Simulation summary

Task: estimate the CAM-B3LYP result for InGa2AlSb4 [P-42m] (+1% biaxial strain in the (001) plane).
Answer: calculated smallest direct gap 2.686 eV, energy relative to the unstrained cell 1.619 meV/atom and mean in-plane stress, positive in tension 0.903 GPa

Q: What does PET-OMat-S (machine-learned potential) give for Nb5Ru [P4/mmm] (+1.6% uniaxial strain along [100], other dimensions held)?
A: The energy relative to the unstrained cell is 3.742 meV/atom and the uniaxial stress, positive in tension is 4.221 GPa.

Task: estimate the PET-OMAD-S+D3(BJ) (machine-learned potential) result for kesterite SnZnCu<sub>2</sub>Se<sub>4</sub> [I-4, No. 82].
Answer: volume 21.9 Å³/atom
In the lab, SnZnCu2Se4 (I-42m) shows a volume of 22.93 Å³/atom (diffraction).

Q: What does r2SCAN meta-GGA give for Li<sub>2</sub>O [Pnma, No. 62] (uniaxial strain ∥ [100]: +1.6%)?
A: The volume is 7.6 Å³/atom.
Measurements on unstrained Li2O (Fm-3m) find a volume of 8.18 Å³/atom (diffraction).

Task: estimate the HISS result for Cu2GeS3 [P31m].
Answer: calculated band gap 0.00 eV
In experiments on Cu2GeS3 (Cc), the band gap is 1.59 eV (exciton photoluminescence).

Q: What does EAM (force field) give for L12 Pt<sub>3</sub>Ti [Pm-3m, No. 221]?
A: The volume is 15.5 Å³/atom.
Measurements on it find a volume of 14.80 Å³/atom (diffraction).

Task: estimate the BEEF-vdW result for AgAl<sub>2</sub>BaGe [I4mm, No. 107] (remark: doubtful: it includes the strain energy of another functional's geometry).
Answer: formation energy -0.32 eV/atom

Task: estimate the HSE06 hybrid DFT result for MgSrS<sub>2</sub> [P4/mmm, No. 123] (lattice fixed to that of CaMgS<sub>2</sub>).
Answer: mean distance to the nearest neighbour 2.738 Å and mean distance from the Sr site to its 6 nearest neighbours 2.739 Å